First-principles data

We ran r2SCAN meta-GGA on AlTaO₄ (space group Cmmm) (remark: without LO-TO splitting) and found that its highest phonon wavenumber at q = 0 (without LO–TO splitting) is 860 cm^-1.
When ScAgTe2 (space group P-421m) is calculated with TM, the E_form is -0.79 eV atom⁻¹.
When Cs₂ZrCl₆ (space group P-3m1) (uniaxially strained by +1.5% along [1-100]) is calculated with HSE12+SOC, the calculated minimum vertical band gap is 5.505 eV, the strain energy Es is 0.417 meV/atom and the longitudinal stress in uniaxial tension (+) or compression (−) is 0.269 GPa. In the lab, Cs2ZrCl6 (Fm-3m) shows an optical gap of 4.77 eV (nanostructure, UV-visible absorption onset).
We ran DFT (PBEsol) on Hf₂TaNbC₄ (space group Pmm2) and found that its lowest optical-branch frequency at the BZ center (negative for an imaginary mode) is 119.8 cm^-1, its electron-phonon coupling constant λ is 0.602 and its electronic mean free path ℓ at room temperature is 5.590 nm.
When TiW₃ (space group P2/m) is calculated with r2SCAN meta-GGA, the cell volume per atom is 15.9 Å³ per atom.
We ran DFT-LDA on beta-TiBr₃ (space group P6₃/mcm) (under 2 GPa) and found that its largest on-site spin moment is 0.000 μB.
We ran r²SCAN+SOC on RhPt₂Sn (space group P4/mmm) (uniaxially strained by -1.2% along [110]) and found that its DOS near EF (about ±0.2 eV) is 0.593 states/eV per atom, its average Fermi velocity is 3.051 10⁵ m/s, its strain energy Es is 1.979 meV/atom and its longitudinal stress in uniaxial tension (+) or compression (−) is -3.528 GPa.
We ran HISS on Al₃B₂NP₄ (space group R3m) (fixed Ga₃B₂NP₄ cell) and found that its calculated energy band gap is 1.27 eV.
When AlGa (space group P-6m2) is calculated with DFT (PBEsol), the cell volume per atom is 16.9 Å³ per atom.
When K3RbBeSb2 (space group R3m) is calculated with r2SCAN meta-GGA (remark: without LO-TO splitting), the highest phonon wavenumber at q = 0 (without LO–TO splitting) is 714 cm^-1.
We ran HSE06 hybrid DFT on Cu2ZnHfSe4 (space group I-42m) and found that its calculated energy band gap is 1.99 eV.
We ran HSE06 hybrid DFT on SrPdH₆ (space group R-3m) and found that its lattice parameter a is 4.836 Å, its lattice constant c is 12.34 Å, its theoretical density is 3.989 g/cm^3 and its avg. NN distance rNN is 1.747 Å.
We ran evGW0@r²SCAN on Al₅P₂AsBi₂ (space group I-4m2) (fixed Al₅P₂AsSb₂ cell) and found that its calculated minimum vertical band gap is 1.048 eV.
When MgAuP (space group P4/nmm) is calculated with DFT (PBEsol) (remark: without LO-TO splitting), the highest phonon wavenumber at q = 0 (without LO–TO splitting) is 338 cm^-1.
When L12 TiIr₃ (space group Pm-3m) is calculated with HSE06 hybrid DFT, the lowest optical-branch frequency at the BZ center (negative for an imaginary mode) is 135.4 cm^-1.
When HgAl₂ (space group Fm-3m) is calculated with DFT (PBEsol) (remark: without LO-TO splitting), the highest phonon wavenumber at q = 0 (without LO–TO splitting) is 222 cm^-1.